First-principles data

At the LDA level, a (110)-oriented tetragonal CrTiCN surface (space group P4/mmm, #123) (thickness t = 8.3 Å) (remark: doubtful) shows a N(E) within ~0.2 eV of E$_{F}$ of 0.750 states/eV per atom.
According to SCAN, substitutional B on the C site (next to 3 Ti and 3 Zr) in trigonal ZrTi$_{2}$C$_{3}$ (space group P$\bar{3}$m1, #164) (on 1 of 12 sublattice sites) (remark: doubtful: it includes the strain energy of another functional's geometry) has a ΔE$_{sub}$ of 1.3 eV.
According to r2SCAN, a neutral Si antisite on the Ge site (next to 4 Ge) in rhombohedral Ge$_{2}$Si$_{3}$ (space group R3m, #160) (in the silicon-rich limit, using a cell of 40 atoms) (remark: doubtful: it includes the strain energy of another functional's geometry) has a formation energy E$_{f}$ of 0.1 eV.
At the AM05 level, a (010)-oriented orthorhombic InGaAsP surface (space group Pmc2$_{1}$, #26) (thickness t = 21.5 Å) (remark: doubtful: it includes the strain energy of another functional's geometry) shows an E$_{surf}$ of 0.5 J/m².
According to RPBE, a (0001)-oriented alpha-titanium surface (space group P6$_{3}$/mmc, #194) (thickness t = 13.9 Å) has a N(E) within ~0.2 eV of E$_{F}$ of 1.523 states/eV per atom.
According to r2SCAN, a (010)-oriented monoclinic Ga$_{2}$AsP surface (space group Cm, #8) (thickness t = 17.6 Å) (remark: doubtful: it includes the strain energy of another functional's geometry) has an E$_{surf}$ of 0.7 J/m².
At the PBEsol level, the neutral Si vacancy in trigonal tantalum disilicide (TaSi$_{2}$) (space group P3$_{2}$12, #153) (27 atoms/cell) shows a N(E) within ~0.4 eV of E$_{F}$ of 0.300 states/eV per atom.
At the rSCAN level, a (001)-oriented α-cristobalite germanium(IV) oxide surface (thickness t = 7.2 Å) shows an electron affinity (EA) of 5.6 eV.
According to PBEsol, the neutral Hf vacancy (site 2 of 2) in monoclinic Hf$_{4}$TiN$_{5}$ (space group C2/m, #12) (30 atoms/cell) has a N(E) within ~0.4 eV of E$_{F}$ of 0.256 states/eV per atom.
At the PBE level, orthorhombic PdNiGe$_{2}$ (space group Pmn2$_{1}$, #31) shows an E$_{form}$ of -0.3 eV atom⁻¹.
At the PBEsol level, the neutral Nb vacancy in lithium niobite (LiNbO$_{2}$) (32-atom cell, μ$_{i}$ = μ$_{i}$(pure element)) shows a formation energy E$_{f}$ of 3.9 eV.
According to MACE-MPA-0 (machine-learned potential), a (010)-oriented orthorhombic MgFeF$_{4}$ surface (space group Cmmm, #65) (thickness t = 13.7 Å) has an E$_{surf}$ of 0.6 J/m².
At the r2SCAN+D3(BJ) level, substitutional Pb on the Bi site in monoclinic bismuth(III) bromide (BiBr$_{3}$) (space group C2/m, #12) (on 1 of 8 sublattice sites) shows an a-axis length of 7.151 angstrom, a b-axis length of 12.38 angstrom, a lattice parameter c of 6.843 angstrom, a mean dopant-site bond length (CN = 6) of 2.882 angstrom and a per-atom volume change ΔV/V$_{0}$ of -0.404 %.
According to PET-OMat-S (machine-learned potential), a neutral Zn vacancy in Mg3ZnSe4 (space group R-3m) (32-atom cell, from the pure elements) has a formation energy E$_{f}$ of 2.2 eV.
At the PET-OMat-S (machine-learned potential) level, a (111)-oriented L12 MgAg$_{3}$ surface (space group Pm$\bar{3}$m, #221) (thickness t = 7.1 Å) shows an E$_{surf}$ of 0.8 J/m².
At the r2SCAN level, substitutional Ta on the W site (site 2 of 2) in hexagonal tungsten mononitride (WN) (space group P6$_{3}$/mmc, #194) (on 1 of 16 sublattice sites) shows a N(E) within ~0.4 eV of E$_{F}$ of 0.307 states/eV per atom.
Experiment gives MoCo2B4 (Immm) a volume of 8.34 Å³/atom (diffraction). According to PET-OMat-S (machine-learned potential), orthorhombic MoCo$_{2}$B$_{4}$ (space group Immm, #71) has a mean atomic volume of 8 Å3/atom.
At the PBEsol level, tetragonal Li$_{2}$GaPTe (space group P4/mmm, #123) (remark: doubtful) shows a N(E) within ~0.4 eV of E$_{F}$ of 0.200 states/eV per atom.
At the PBEsol level, a (110)-oriented orthorhombic NiCu$_{3}$ surface (space group Pmmm, #47) (thickness t = 8.3 Å) (remark: doubtful) shows a N(E) within ~0.2 eV of E$_{F}$ of 0.643 states/eV per atom.
In experiments on Al0.5Ga1.5O3 (alloy, monoclinic beta, C2/m), the band gap is 5.15 eV (film, XPS energy loss onset). According to HSE06@PBE, monoclinic Ga$_{3}$AlO$_{6}$ (space group Cm, #8) has a calculated largest E$_{g}$ near the Fermi energy of 4.537 eV and a calculated energy gap between occupied and unoccupied states of 4.537 eV.
According to LAK, the (001) surface of Ag2CO3 (space group P21/m) (5.0 Å film) has an electron affinity (EA) of 4.3 eV.
At the PBEsol level, monoclinic SnSi$_{3}$C$_{2}$Ge$_{2}$ (space group Pm, #6) shows an a-axis length of 5.092 angstrom, a b-axis length of 3.569 angstrom, a lattice parameter c of 7.246 angstrom and a conventional unit cell angle β of 90.80 deg.
At the PBE level, tetragonal SrCoNiAs$_{2}$ (space group I$\bar{4}$m2, #119) shows a mean atomic volume of 19 Å3/atom.
According to PBEsol, monoclinic Th$_{3}$B$_{2}$C$_{3}$ (space group P2/m, #10) has a N(E) within ~0.2 eV of E$_{F}$ of 0.373 states/eV per atom.